Calculated properties

We ran r²SCAN+rVV10 on Mo₃ReSb₄O₄F₃₆ (P1) and found that its modulus of elasticity in shear is 10 GPa and its tensile modulus is 26 GPa. We ran RPA, on RPBE's structures on the (0001) surface plane of iridium boride Ir₂B (P6₃/mmc) and found that its CO adsorption energy E_ads calculated within the random-phase approximation (RPA) is -1.75 eV. When the barium niobium oxide Ba₅Nb₄O₁₅ (P3̄m1) is calculated with hybrid DFT (HSE06), the calculated band gap E_g is 4.13 eV. As measured, Ba5Nb4O15 (P-3m1) has an optical gap of 3.91 eV (at an unstated temperature, from the onset of diffuse reflectance, on a powder). When PbMg(BO₃)₂ (R3̄) is calculated with r²SCAN+rVV10, the E_form is -2.30 eV/atom. When the (311̄) surface plane of barium gallium oxide BaGa₄O₇ (C2/c) is calculated with DFT (r2SCAN), the surface energy σ is 1.03 J m⁻². When tin disulfide (SnS₂) (P4₂/nmc) is calculated with HSE06+D3, the magnetic moment is 0.00 μ_B/atom. We ran DFT (r2SCAN) on the (001) surface plane of hafnium aluminum nitride Hf₃AlN (Cmcm) and found that its surface energy σ is 2.11 J m⁻². When Zr4AsTe5 (C2/m) is calculated with DFT (r2SCAN), the incompressibility is 53 GPa. We ran DFT (r2SCAN) on intermetallic La₂Rh₄Zn₃ (Cmce) and found that its magnetic moment is 0.00 μ_B/atom. When the (100) surface plane of zirconium selenide Zr₂Se (Pnnm) is calculated with r²SCAN+rVV10, the WF is 3.92 eV. When CeAg₂In Heusler compound is calculated with DFT (r2SCAN), the density is 8.60 g cm⁻³, the formation energy ΔE_cp relative to the most competing phases is 8 meV atom⁻¹, the cohesive energy is 3.39 eV/atom and the Fermi-level density of states is 0.43 per eV per atom. We ran r²SCAN+rVV10 on the (211) surface plane of Cs₂Sr₂(CO₃)₃ (I2₁3) (remark: perhaps lowered by a distortion) and found that its surface energy σ is 0.69 J m⁻². When Cu₄SiP₈ (I4₁/a) is calculated with hybrid DFT (HSE06), the calculated band gap E_g is 1.91 eV. We ran DFT (r2SCAN) on intermetallic ZrRh (Pnma) and found that its density is 8.91 g cm⁻³, its formation energy ΔE_cp relative to the most competing phases is -81 meV atom⁻¹, its cohesive energy is 6.44 eV/atom and its Fermi-level density of states is 0.41 per eV per atom. We ran r²SCAN+rVV10 on the (101̄0) surface plane of intermetallic Zr₂RuGa₃ (P6₃/mmc) and found that its WF is 3.70 eV. When Ta6C5 (C2/m) is calculated with DFT (r2SCAN), the incompressibility is 286 GPa. We ran DFT (r2SCAN) on the (100) surface plane of La₁₂Y₁₁GaO₂₄(O₂)₁₂ (Cm) and found that its surface energy σ is 0.94 J m⁻². When silicon monoselenide (SiSe) (Cmc2₁) is calculated with evGW0 from r²SCAN, the evGW0 direct band gap is 1.54 eV. When the (101̄) surface plane of copper niobium telluride CuNbTe₂ (P2₁/m) is calculated with DFT (r2SCAN), the non-dissociative NH₃ adsorption energy with the r2SCAN functional is -0.90 eV. When the sodium tantalum nitride NaTaN₂ (R3̄m) is calculated with QSGW with the vertex, the bandgap E_g (QSGW + vertex) is 2.67 eV and the minimum vertical gap E_g,dir at the vertex-corrected QSGW level is 3.30 eV. We ran RPBE on the (001) surface plane of wilkmanite (trinickel tetraselenide) (C2/m) (no spin) and found that its surface energy σ is 0.09 J m⁻². We ran DFT (r2SCAN) on the (011̄2) surface plane of strontium scandium boride SrSc₁₇B₃₆ (R3̄m) and found that its surface energy σ is 2.13 J m⁻². We ran r²SCAN+rVV10 on Ni7GeC32O32 (R3) (no spin) and found that its E_form is -0.57 eV/atom. We ran DFT (r2SCAN) on the (011̄2) surface plane of silver iridium sulfide AgIrS₂ (R3̄m) and found that its surface energy σ is 0.73 J m⁻².